Calculated properties

alpha-Pd3Nb
functional: r2SCAN, at 300 K with vibrations
r2SCAN volume at 300 K including vibrational effects: 15.41 Å³ per atom
experiment: volume 15.01 Å³/atom (diffraction)

tetrataenite (NiFe)
functional: r2SCAN, at 300 K with vibrations
r2SCAN volume at 300 K including vibrational effects: 11.30 Å³ per atom
experiment: volume 11.49 Å³/atom (diffraction)